{"compound": "Ni1 Pd1 Si2", "space_group": "Pmn21", "method": "DFT-PBE", "density of states within about 0.2 eV of the Fermi level [states/eV per atom]": 0.275}
{"compound": "C1 N2 Nb2 Ta1", "space_group": "C2", "system": "point defect B(C), biaxially strained by +2.4% in the ordered crystal's own (100) plane, 1 out of 4", "method": "DFT-PBEsol", "remark": "doubtful: it includes the strain energy of another functional's geometry", "substitution energy [eV]": 1.21}
{"compound": "LaAu2", "system": "(110) film, about 8 Å thick, with Pd for the outermost Au", "method": "DFT-PBEsol", "work function [eV]": 3.48}
{"compound": "monoclinic Cu2GeS3", "method": "DFT-r2SCAN", "lattice constant a [Å]": 6.421, "lattice constant b [Å]": 11.21, "lattice constant c [Å]": 6.441, "density [g/cm³]": 4.484, "mean distance to the nearest neighbour [Å]": 2.246, "β of the conventional cell [°]": 109.0, "measured": "a = 5.3 Å (on the paper's own axes), density = 4.36 g/cm³"}
{"compound": "MgCdZnO3", "space_group": "Imm2", "system": "(100) surface, 5.0 Å film", "method": "DFT (LDA)", "calculated band gap [eV]": 1.10}
{"compound": "zinc-blende AlAs", "space_group": "F-43m", "system": "(110) surface, 4.1 Å film", "method": "DFT-r2SCAN", "remark": "doubtful: it includes the strain energy of another functional's geometry", "surface energy [J/m2]": 0.69}
{"compound": "Cu1 S4 Zn1", "space_group": "P21/c", "method": "DFT-PBE", "volume [Å³/atom]": 17.2}
{"compound": "O4 Ta1 W1(100) slab", "space_group": "Cmmm", "system": "slab thickness = 3.5 Å", "method": "DFT-PBEsol", "mean distance to the nearest neighbour [Å]": 1.954, "distance between the film's outermost nuclei [Å]": 2.678, "shortest distance between two atoms [Å]": 1.923}
{"compound": "C3 Nb2 Ta2(11-20) slab", "space_group": "R3m", "system": "slab thickness = 4.7 Å", "method": "MACE-MPA-0 (machine-learned potential)", "surface energy [J/m2]": 2.82}
{"compound": "C3 Nb1 Ta2", "space_group": "P-3m1", "method": "DFT-PBEsol", "lattice constant a [Å]": 3.142, "lattice constant c [Å]": 7.705}
{"compound": "C1 Nb1", "system": "(001) slab, thickness ~11 Å, Ti replacing the outermost Nb atoms", "method": "DFT-PBEsol", "density of states within about 0.2 eV of the Fermi level [states/eV per atom]": 0.421}
{"compound": "3R-WS2", "system": "2D slab, 3-layer stack", "method": "DFT (LDA)", "remark": "doubtful", "electron affinity [eV]": 4.17}
{"compound": "ordered Ge0.8Si0.2", "space_group": "Imma", "system": "neutral point defect Si(i), Si-rich limit, 30-atom supercell", "method": "SevenNet-0 (machine-learned potential)", "formation energy [eV]": 2.24}
{"compound": "As1 Nb1 P1 Ta1", "space_group": "Imm2", "system": "point defect Ti(Nb), 11.1% Ti substitution", "method": "DFT (LDA)", "lattice constant a [Å]": 3.331, "lattice constant b [Å]": 3.380, "lattice constant c [Å]": 11.39, "mean distance from the doped site to its 6 nearest neighbours [Å]": 2.520, "change in volume per atom [%]": -0.245}
{"compound": "CuSe2", "space_group": "Pa-3", "system": "(001) surface, 6.0 Å film", "method": "DFT-PBE", "work function [eV]": 5.18}
{"compound": "Ga2In2AsSb3", "space_group": "Cm", "method": "DFT-PBEsol", "mean distance from In to its 4 nearest neighbours [Å]": 2.750}
{"compound": "chalcopyrite CuAlTe2(110) slab", "system": "slab thickness = 10.8 Å", "method": "DFT-HSE06", "calculated band gap [eV]": 1.70, "measured": "bulk CuAlTe2 (I-42d): band gap = 2.06 eV"}
{"compound": "Hf1 Se3 Te1 Zr1", "space_group": "P21/m", "method": "PBE+D3(BJ)", "density of states within about 0.4 eV of the Fermi level [states/eV per atom]": 0.201}
{"compound": "HfPtS4", "system": "sheet", "method": "r2SCAN+rVV10", "ionization potential [eV]": 6.36}
{"compound": "Hf2Zr2CN3", "space_group": "P-3m1", "system": "neutral N-on-C antisite, 32-atom cell, from the pure elements", "method": "DFT-PBE", "remark": "doubtful: it includes the strain energy of another functional's geometry", "formation energy [eV]": -2.00}
{"compound": "Sn2S3Te", "space_group": "P3m1", "system": "Bi substituting for Te, 1 in 4", "method": "DFT-PBEsol", "remark": "doubtful: it includes the strain energy of another functional's geometry", "substitution energy [eV]": 0.03}
{"compound": "α-GeTe(11-20) slab", "space_group": "R3m", "system": "slab thickness = 16.6 Å", "method": "DFT-PBEsol", "ionization potential [eV]": 4.68}
{"compound": "Al1 La1 Lu5 O12 Sc1", "space_group": "Cm", "method": "DFT-r2SCAN", "remark": "doubtful", "hole mass (harmonic mean over directions) [m_e]": 2.494}
{"compound": "ordered Hf0.5Zr0.5O2(100) slab", "space_group": "P21", "system": "slab thickness = 15.1 Å", "method": "DFT-PBEsol", "electron affinity [eV]": 3.79}
{"compound": "ordered Mg0.25Zn0.75O", "space_group": "Amm2", "system": "neutral point defect V(Mg), 32-atom host supercell, chemical potentials taken from the elemental phases", "method": "DFT-PBE", "formation energy [eV]": 7.83}
{"compound": "In2TeSe", "space_group": "Cm", "method": "r2SCAN+D3(BJ)", "formation energy [eV/atom]": -0.55}
{"compound": "α-Bi(0001) slab", "system": "slab thickness = 7.8 Å", "method": "PBEsol+SOC", "remark": "doubtful: it includes the strain energy of another functional's geometry", "surface energy [J/m2]": 0.25, "measured": "Bi (phase not stated): mean surface energy = 0.55 J/m² (523 K)"}
{"compound": "Fe2 Se4 V1", "space_group": "C2/m", "system": "2D slab, number of layers: 1", "method": "DFT (LDA)", "density of states within about 0.2 eV of the Fermi level [states/eV per atom]": 0.875, "spin polarisation near the Fermi level [%]": -18.15, "largest spin moment on one atom [μB]": 2.140}
{"compound": "Ga2TeSe", "space_group": "R3m", "system": "sheet, 4 layers", "method": "PBE+D3(BJ)", "cleavage energy [J/m2]": 0.33}
{"compound": "Fe1 La1 Si1", "space_group": "P4/nmm", "system": "neutral point defect V(Si), 24-atom host supercell, chemical potentials taken from the elemental phases", "method": "PET-OMat-S (machine-learned potential)", "formation energy [eV]": 3.71}
{"compound": "Ag2 Bi1 Ca4 Pb1", "space_group": "R-3m", "system": "point defect Pd(Ag), 1-in-8 replacement", "method": "DFT-PBE", "substitution energy [eV]": -0.23}
{"compound": "TiNbO4", "space_group": "I-4m2", "method": "WC", "density of states within about 0.2 eV of the Fermi level [states/eV per atom]": 0.596, "spin polarisation near the Fermi level [%]": 67.57, "largest spin moment on one atom [μB]": 0.340}